Computed values

Task: estimate the DFT (PBEsol) result for Gd6TeO12 (R-3, No. 148).
Answer: elastic constant C33 247.1 GPa, elastic constant C44 70.44 GPa, largest spin moment on one atom 6.835 μB, Poisson's ratio (Hill average) 0.300, longitudinal speed of sound in a polycrystal 5.472 km/s and transverse speed of sound in a polycrystal 2.923 km/s

Q: What does RS-DDH give for KTaO3 (Cmmm, No. 65)?
A: The calculated smallest direct gap is 4.791 eV.
Experimentally, KTaO3 (Pm-3m) has a smallest direct gap of 4.35 eV (single crystal, spectroscopic ellipsometry).

Q: What does WC give for Ti2N2S (I4/mmm, No. 139)?
A: The lowest optical phonon at the zone centre (negative if imaginary) is 69.22 cm⁻¹.

Task: estimate the r²SCAN+D3(BJ) result for CO2 (R-3m) (at 3 GPa) (remark: without LO-TO splitting).
Answer: highest zone-center phonon frequency 2349 cm⁻¹
In the lab, CO2 (alpha-CO2 (cubic), Pa-3) shows a highest zone-centre phonon of 2344 cm⁻¹ (film, 65 K, infrared transmission spectroscopy).

Task: estimate the r2SCAN meta-GGA result for RbAgHfF6 (P312, No. 149).
Answer: calculated band gap 3.8 eV

Q: What does PBEsol+DMFT give for CaMnSiCO6 (R3, No. 146)?
A: The largest lasting moment of a d shell in the paramagnet is 4.868 μB and the largest instantaneous moment of a d shell is 4.881 μB.

Q: What does DFT (PBEsol) give for TaInO2 (R-3m, No. 166)?
A: The lowest optical phonon at the zone centre (negative if imaginary) is 37.05 cm⁻¹.

Task: estimate the HSE06 hybrid DFT result for YMn2Ga2C (P4/mmm, No. 123).
Answer: density of states within about 0.2 eV of the Fermi level 0.325 states/eV per atom, spin polarisation near the Fermi level -9.21 % and largest spin moment on one atom 3.279 μB

Q: What does r2SCAN meta-GGA give for thortveitite (Sc2Si2O7) (C2/m)?
A: The lowest optical phonon at the zone centre (negative if imaginary) is 139.4 cm⁻¹, the mean electronic relative permittivity is 3.335 and the long-wavelength refractive index (mean over directions) is 1.826.
In experiments on Sc2Si2O7 (C2/m), the refractive index is 1.756 (thortveitite, single crystal, at 589 nm, least principal value).

Q: What does PBEsol+D3 give for BeCdHgS3 (Cm, No. 8)?
A: The mean electron effective mass is 0.14 electron masses.

Task: estimate the optB88-vdW result for SnGe3 (R3m, No. 160) (+1.5% biaxial strain in the (0001) plane, other dimensions held).
Answer: density of states within about 0.2 eV of the Fermi level 0.081 states/eV per atom

Q: What does rigid-ion Morse (force field) give for Sr6GeO8 (Fm-3m, No. 225)?
A: The shear modulus (Hill average) is 45.54 GPa, the Young's modulus (Hill average) is 114.2 GPa, the elastic constant C11 is 152.8 GPa, the elastic constant C12 is 39.68 GPa, the elastic constant C44 is 39.40 GPa and the highest zone-centre vibration of the computed cell is 634.9 cm⁻¹.